lithium yttrium rhodium antimonide LiYRhSb (space group F-43m, #216); LDA; V/N: 17.2 Å3/atom
cesium lithium antimonide CsLi2Sb (space group R-3m, #166); AM05; calculated energy band gap: 0.67 eV
hafnium platinum selenide Hf3PtSe8 (space group P-3m1, #164); HSE06+D3(BJ); calculated smallest direct gap: 1.508 eV
In4N3As (space group P3m1, #156), -2.4% uniaxial strain along [0001]; PBEsol; lowest Γ-point phonon frequency excluding acoustic modes (imaginary reported as negative): 30.30 cm-1
cesium tin chloride (space group I4/mcm, #140); r2SCAN; ΔHf: -1.64 eV per atom
scandium silver oxide ScAgO2 (space group P63/mmc, #194), +1% biaxial strain in the (0001) plane; PBEsol; me*: 0.59 m_0
NbTaC2 (space group P4mm); BEEF-vdW; mean density of states in a window of roughly ±0.4 eV centred on EF: 0.328 states/eV per atom
Au-Ag-In compound Au4AgIn (space group C2/m, #12); vdW-DF3-opt1; mean density of states in a window of roughly ±0.2 eV centred on EF: 0.314 states/eV per atom
WPt3 (space group Pmmm); PBEsol; bulk resistivity at room temperature: 8.8 μΩ·cm
In2STe2 (space group I41md, #109); MACE-MPA-0+D3(BJ) (machine-learned potential); V/N: 39.1 Å3/atom
scandium hafnium carbide Sc2HfC2 (space group Immm, #71); r2SCAN; V/N: 15.3 Å3/atom
scandium niobium carbide ScNbC2 (space group R-3m, #166), on the lattice of TiNbC2; MS2; mean density of states in a window of roughly ±0.2 eV centred on EF: 0.138 states/eV per atom
TiAl3-type Pd3In (space group I4/mmm, #139); r2SCAN; unit cell dimension a: 4.124 Å; unit-cell edge length c: 7.522 Å; mass density: 11.27 g/cc; average distance from each atom to its closest neighbor: 2.791 Å; smallest first-neighbour distance of palladium: 2.791 Å; longest Pd bond length in the first coordination shell: 2.916 Å [measured: a = 4.1, c = 7.476 Å]
Mg2Zn3S4Te (space group R3m); HSE06; V/N: 22.8 Å3/atom
In3AlAs2Sb2 (space group P3m1, #156); MACE-MPA-0+D3(BJ) (machine-learned potential) (remark: without LO-TO splitting); maximum zone-center phonon frequency (no LO-TO splitting): 318 cm-1
ScGa2AlN4 (space group R-3m), on the lattice of ScIn2AlN4; HSE12; calculated energy band gap: 2.74 eV